GW (G0W0 from r2SCAN) gives La(CN$_{2}$)F in Cmcm, orthorhombic a computed least direct gap of 4.85 eV, a computed band gap with spin-orbit coupling of 4.85 eV and a computed least direct gap with spin-orbit coupling of 4.85 eV.
GW (G0W0 from HSE06) gives Cu$_{2}$HgGeTeS$_{3}$ in Cm, monoclinic a computed least direct gap of 1.05 eV, a computed band gap with spin-orbit coupling of 1.03 eV and a computed least direct gap with spin-orbit coupling of 1.03 eV.
DFT-HSE06 gives Cs3Ge2H4 in C2/c a computed least direct gap of 0.27 eV.
In the lab, Cu2CdGeS4 (orthorhombic wurtzite-like, Pmn21) shows a band gap of 2.05 eV (quoted from earlier experiment). In the lab, Cu2CdGeS4 (orthorhombic, Pmn21) shows a band gap of 2.05 eV. GW (G0W0 from r2SCAN) gives stannite copper cadmium germanium sulfide a computed least direct gap of 1.55 eV, a computed band gap with spin-orbit coupling of 1.52 eV and a computed least direct gap with spin-orbit coupling of 1.52 eV.
GW (G0W0 from r2SCAN) gives RhSbSe in P2$_{1}$3, cubic a computed least direct gap of 1.41 eV, a computed band gap with spin-orbit coupling of 1.05 eV and a computed least direct gap with spin-orbit coupling of 1.39 eV.
DFT-HSE06 predicts that Rb$_{2}$NiBr$_{2}$Cl$_{2}$ in Cmmm, orthorhombic has a computed least direct gap of 2.88 eV.
DFT-HSE06 predicts that Fr$_{2}$BiF$_{6}$ in P$\bar{3}$m1, trigonal has a computed least direct gap of 1.62 eV and a computed band gap with spin-orbit coupling of 1.45 eV.
Measurements on RuTe2 (Pa-3) find a band gap of 0.39 eV (single crystal, optical absorption). GW (G0W0 from HSE06) gives RuTe2 in Pa-3 a computed least direct gap of 0.81 eV, a computed band gap with spin-orbit coupling of 0.70 eV and a computed least direct gap with spin-orbit coupling of 0.79 eV.
In the lab, Cu2O (Pn-3m) shows a band gap of 2.17 eV (cuprite, single crystal, 1.2 K, optical absorption) and a band gap of 2.1 eV (298 K). GW (G0W0 from r2SCAN) predicts that cuprite red copper oxide has a computed least direct gap of 1.75 eV, a quasiparticle weight at valence top of 0.68, a quasiparticle weight at conduction bottom of 0.70, a computed band gap with spin-orbit coupling of 1.67 eV and a computed least direct gap with spin-orbit coupling of 1.67 eV.
DFT-HSE06 predicts that Ra$_{4}$GdIr$_{3}$O$_{12}$ in R$\bar{3}$m, rhombohedral has a computed least direct gap of 1.10 eV.
GW (G0W0 from r2SCAN) gives CaTiF6 in Fm-3m a computed least direct gap of 9.36 eV.
When NaCd4P3 (R-3m) is measured, the band gap is 1.0 eV (nanostructure, diffuse reflectance). GW (G0W0 from r2SCAN) gives NaCd$_{4}$P$_{3}$ in R$\bar{3}$m, rhombohedral a computed least direct gap of 0.68 eV, a computed band gap with spin-orbit coupling of 0.66 eV and a computed least direct gap with spin-orbit coupling of 0.66 eV.